Computed values

[RPBE] wurtzite GaAs, (0001) plane strained biaxially by -0.75%: volume per atom = 24.1 A^3/atom; vs measured: unstrained GaAs (F-43m): volume 22.59 Å³/atom (diffraction)
[GGA-PBEsol] CdSiMoO6 [P312, No. 149], under uniaxial strain of +2.4% in the [1-100] direction: a = 5.009 Å, c = 4.760 Å, calculated density = 5.436 g cm⁻³, average nearest-neighbour interatomic distance = 1.861 Å, shortest Cd–neighbor distance in the first coordination shell = 2.295 Å, distance from cadmium to the furthest atom in its first coordination sphere = 2.353 Å
[revPBE] MgPbSe2 [P3m1]: calculated smallest direct gap = 1.889 eV
[GGA-PBEsol] Na4AgF3Br2 [Immm], +1% uniaxial strain along [010]: distance from bromine to the furthest atom in its first coordination sphere = 3.012 Å, mean transverse strain ε_trans = -0.191 %